DFT results

perovskite zinc metagermanate [Pnma, no. 62] was studied in r²SCAN, where its optical dielectric constant calculated with r2SCAN equals 4.33.

RbMoO(PO4)Cl [P4/nmm, no. 129] was studied in r²SCAN+U, where its theoretical minimum direct band gap equals 2.33 eV.

Within r²SCAN, inverse perovskite Ba3SiO is found to have a mass density of 4.90 g cm⁻³, an energy above the lowest-energy combination of other phases of -28 meV/atom and an atomization energy per atom of 4.13 eV per atom.

Na2N2F [R-3m] was studied in r²SCAN, where its average volume per atom equals 12.7 Å^3/atom.

Cd(OH)Cl (cadmium hydroxychloride) [P-3m1, no. 164] was studied in r²SCAN+D4, where its formation enthalpy equals -1.25 eV per atom. Measurements on Cd(OH)Cl (P63mc) find a formation enthalpy of -1.29 eV/atom (298 K).

Within HSE06+D3, HgCdTeS [R3m] is found to have a theoretical VBM–CBM gap of 0.37 eV.

MgFeBr4 [R-3m, no. 166] was studied in r²SCAN+U, where its theoretical minimum direct band gap equals 2.78 eV and its theoretical band gap in the presence of spin-orbit coupling equals 2.57 eV.

Within GGA-PBEsol, a (210)-oriented surface of A15 Mo3Ir is found to have a work function Φ of 4.58 eV.

Pb3O4 (red lead) [P42/mbc, no. 135] was studied in r²SCANh, of the electrons alone, at long wavelengths, where its birefringence Δn equals 0.037 and its refractive index equals 2.223. When it is measured, the size of the birefringence is 0.01 (tetragonal, at 589 nm) and the refractive index is 2.4 (minium, at 589 nm).

Within a model fitted to full electron-phonon transport (PBEsol, on bands fitted to HSE06's, with spin-orbit coupling), KMgP [P4/nmm, no. 129] is found to have a highest direction-averaged hole power factor (PF), modeled by a fit to full matrix elements of 8.0 μW/(cm K²).

Au [Fm-3m] was studied in r²SCAN, where its √⟨v_F²⟩ equals 14.46 10⁵ m/s, its plasma frequency along the a axis equals 9.15 eV, its plasma frequency along the b axis equals 9.15 eV and its ωp (E ∥ c) equals 9.15 eV.

A (131)-oriented surface of BaMg4Si2 [Cmmm, no. 65] was studied in r²SCAN, where its surface formation energy equals 0.77 J/m².

The (110) surface of GaP3O9 [Cc] was studied in r²SCAN (remark: may be polar), where its surface formation energy equals 0.97 J/m².

zinc blende beryllium polonide was studied in r²SCAN, where its formation enthalpy equals -0.14 eV per atom.

A (100)-oriented surface of CaCuGa4 [Cmcm, no. 63] was studied in r²SCAN, where its surface formation energy equals 0.84 J/m².

Within G₀W₀@r²SCAN, MgInBr3 [Pnma, no. 62] is found to have a G0W0 onset of fast impact ionisation for electrons of 7.75 eV, a theoretical G0W0 band gap used for the impact ionization rates of 3.44 eV and a G0W0 quasiparticle lifetime of electrons 15 eV above the conduction band minimum of 0.87 fs.

Sr5As2P6 [C2/m] was studied in HSE, where its theoretical VBM–CBM gap equals 1.62 eV.

Within r²SCAN+rVV10, for the best-conducting or the mean polarisation, Mg6GaGe2 [P-62m, no. 189] (wavelength: 1240, thickness: 10) (remark: above a zero of ε1 at 1.27 eV that is too damped to count) is found to have an Epl of the lowest plasmon mode (best-conducting or average polarization) of 13.59 eV.

HfZrGe4 [Amm2, no. 38] was studied in the bands' velocities (r²SCAN, with PBEsol's spin-orbit correction), where its plasma frequency ωp (r²SCAN, with any spin-orbit correction) equals 3.53 eV.

Al5C3N [P63/mmc, no. 194] was studied in r²SCAN, where its optical dielectric constant calculated with r2SCAN equals 6.51.

AsTe [Fm-3m, no. 225] was studied in r²SCAN+rVV10, where its formation enthalpy equals 0.12 eV per atom.

Bi2(SeO3)2(SeO4) [C2/c, no. 15] was studied in r²SCAN+rVV10, where its average volume per atom equals 14.5 Å^3/atom. Experiment gives it a volume of 14.59 Å³/atom (173 K, diffraction).

Within Boltzmann equation in r²SCAN, with Be's mass set to 24.3, BeSnP2 [I-42d, no. 122] (temperature: 300, mass of: Be, mass: 24.3) is found to have a relative coherence contribution to the lattice thermal conductivity at 300 K (BTE, r2SCAN, one element's mass changed) of 0.70 %, a four-phonon contribution to the total scattering rate of heat-carrying phonons at 300 K with one element's mass modified (BTE, r2SCAN) of 4.3 %, a mean free path above which phonons carry half of the heat at 300 K (Boltzmann transport equation, r²SCAN, altered mass for one element) of 288.0 nm, a lattice thermal conductivity along the a axis at 300 K from the Boltzmann transport equation in r2SCAN with the atomic mass of one element changed of 25.39 W/mK, a κL along b at 300 K (r2SCAN, phonon BTE, modified mass for one element) of 25.39 W/mK and a phonon thermal conductivity in the c direction at 300 K from the BTE with r2SCAN force constants and one element assigned a different mass of 24.01 W/mK.

Within Meep, on r²SCAN+U with the gap of HSE06, ZnMnFe4O8 [F-43m, no. 216] is found to have a wire-grid polarizer extinction ratio at 248 nm of 15.2 dB and a WGP transmission T (λ = 248 nm) of 56 %.